Computed values

Compound & Space group & Method & Remark & Theoretical band gap Eg [eV] & experiment \\
\hline
Cs3ScTa2O8 & P-3m1 & DFT-HSE06 & - & 6.07 & - \\
K3Sm2YSe6 (potassium samarium yttrium selenide) & C2/m & r²SCAN+rVV10 & 4f levels left out & 2.20 & - \\
Bi2NiRuO8 & Cmmm & r²SCAN+U & - & 0.26 & - \\
Pt8Zn2Si (platinum zinc silicide) & C2/m & DFT-HSE06 & - & 0.00 & - \\
Pu3As2N2 & C2/m & DFT-HSE06 & - & 0.00 & - \\
Y4InC2S & P-6m2 & DFT-r2SCAN & - & 0.00 & - \\
SrEuTiO4 & I4mm & DFT-HSE06 & - & 0.68 & - \\
CaICl (calcium chloride iodide) & C2/m & DFT-HSE06 & - & 5.27 & - \\
LaMg2MnN4 & Pmn21 & DFT-r2SCAN & - & 0.94 & - \\
Bi2TeSeCl2 & P3m1 & DFT-HSE06 & - & 1.60 & - \\
MnGa2Te3S & P1 & DFT-HSE06 & - & 2.07 & - \\
K2PbBe2F8 (potassium lead beryllium fluoride) & R-3m & GW (G0W0@r²SCAN) & - & 9.44 & - \\
ZrO2 & Pbca & DFT-r2SCAN & - & 4.37 & ZrO2 (P21/c): band gap 5.5 eV \\
C24H24CuN6O14S2 & P-1 & DFT-HSE06 & - & 3.42 & - \\
Y5As4Se & Immm & DFT-r2SCAN & - & 0.00 & - \\
NaMoF4 (sodium molybdenum fluoride) & P21/c & r²SCAN+U & - & 4.13 & - \\
Sr3Al2TiO9 (strontium aluminum titanium oxide) & P-3m1 & DFT-HSE06 & - & 0.00 & - \\
Cs2LiIr(CN)6 & Fm-3m & DFT-HSE06 & - & 6.68 & - \\
PuBr3F & P1 & DFT-HSE06 & - & 1.55 & - \\
TiIrCuSn & F-43m & DFT-r2SCAN & - & 0.46 & - \\
Rb2Pt3PuO12 (rubidium platinum plutonium oxide) & R-3m & DFT-HSE06 & - & 0.00 & - \\
FeTa4Se8 (iron tantalum selenide) & P63/mmc & DFT-HSE06 & - & 0.00 & - \\
K4ZrS4 (potassium zirconium sulfide) & P-1 & DFT-HSE06 & - & 4.13 & - \\
C16H15Cl2NO2S & P-1 & DFT-HSE06 & - & 4.74 & - \\